DFT results

Compound, Space group, System, measured, Method, Remark, E_form [eV per atom]
TiNb3Mo2C3, P3m1, -, -, PBE, -, -0.46
CaTi₂GeO₆, Fm3̄m, -, -, SevenNet-l3i5 (machine-learned potential), -, -2.52
TaS2, Pa-3, -, "TaS2 (P63/mmc): formation enthalpy = -354 kJ/mol, or -1.223 eV/atom (powder, Kubaschewski's thermochemical tables)", PBE+D3(BJ), -, -0.75
In₄AlSb₅, R3m, -, -, r2SCAN+D3(BJ), doubtful: it includes the strain energy of another functional's geometry, -0.20
K₃TaNb₂O₉, P4mm, -, -, PBEsol, -, -2.68
PtPdSi, F-43m, -, -, SevenNet-l3i5 (machine-learned potential), -, -0.72
Ga₂PN, Ima2, C2 order, -, PBEsol, -, -0.25
InGaAlN₃, P3m1, -, -, SevenNet-l3i5 (machine-learned potential), -, -0.54
Ti₂SSe₃, P3m1, -, -, PBEsol, doubtful: it includes the strain energy of another functional's geometry, -1.06
Al₄C₂Sn, R3m, -, -, LDA, doubtful: it includes the strain energy of another functional's geometry, 0.09
Hf₃Zr₅N₈, P3m1, -, -, LDA, -, -2.15
MnCoGe₂O₆, C2/c, -, -, PBE+U, -, -1.96
rock-salt GeC, Fm3̄m, -, -, SevenNet-0 (machine-learned potential), -, 1.20
Cu4Sn4AsP3, P-43m, -, -, PBE, -, 0.29
delta-AuSn, P6₃/mmc, -, "formation enthalpy = -30.5 kJ/mol (at 273 K, by metal solution calorimetry)", r2SCAN, -, -0.15
LiSbF2Br2, Pmn21, -, -, PBE+D3(BJ), -, -1.80
CaSrZr₂O₆, P4/mmm, -, -, LDA, -, -3.68
PdNi₃Si₄, R3, -, -, r2SCAN, doubtful: it includes the strain energy of another functional's geometry, -0.30
Cd₇S₅Se₂, I4̄m2, -, -, PBEsol, -, -0.60
BiLuO₃, P3m1, -, -, PBE+D3(BJ), -, -2.32
TiZrN₂, P6̄m2, -, -, PBEsol, -, -1.81
Mo₂PSe₂, R3̄m, -, -, PBE+D3(BJ), -, -0.29
Cd₂Sn₂S₃Te, Pmmm, -, -, PBE, -, -0.37
Fe₂Pd₃CuC, Fd3̄m, -, -, PBE, -, 0.24